When CoGa3 [P42/mnm] is calculated with optB86b-vdW, the energy of formation is -0.25 eV/atom. Measurements on it find a formation enthalpy of -117.6 kJ/mol (powder, 298 K, direct synthesis calorimetry).